First-principles data

caesium cadmium bromide (space group Pm-3m) (in the CsPbBr3 lattice) was studied in GGA-PBEsol (remark: doubtful: the gap is so narrow that the bands may be inverted), where its electron effective mass equals 0.11 m₀.
Within LDA, barium hydride iodide (space group P4/nmm) (applied [100]–[001] shear of +1.12%) is found to have an electron effective mass of 0.45 m₀.
Within GGA-PBEsol, a two-dimensional structure of W2VS3Se3 (in the NbW2S3Se3 lattice) is found to have an average DOS within approximately ±0.2 eV of the Fermi level of 0.388 states/eV per atom.
Within rev-vdW-DF2, WMoS4 (space group P-6m2) (-0.8% (0001) biaxial strain) is found to have a direction-averaged hole mass mh (harmonic mean) of 0.776 m₀, a total energy per atom referenced to zero strain of 2.228 meV/atom and an average in-plane stress (σxx + σyy)/2 (tensile > 0) of -2.335 GPa.
Within GGA-PBEsol, GeSi3 (space group P-4m2) (+1.2% (100) biaxial strain) is found to have a lowest zone-centre optic mode frequency (negative when imaginary) of 118.5 1/cm.
hawleyite (cadmium sulphide) (-2% strain applied along the [001] axis) was studied in Stillinger-Weber (force field), where its volume equals 25 A^3/atom. In experiments on unstrained CdS (F-43m), the volume is 24.81 Å³/atom (diffraction).
NaLiSO (space group P3m1) was studied in HSE06@PBE, where its theoretical bandgap equals 1.5 eV.
Within LAK, SnGe (space group P6_3/mmc) is found to have an E_f of 0.4 eV per atom.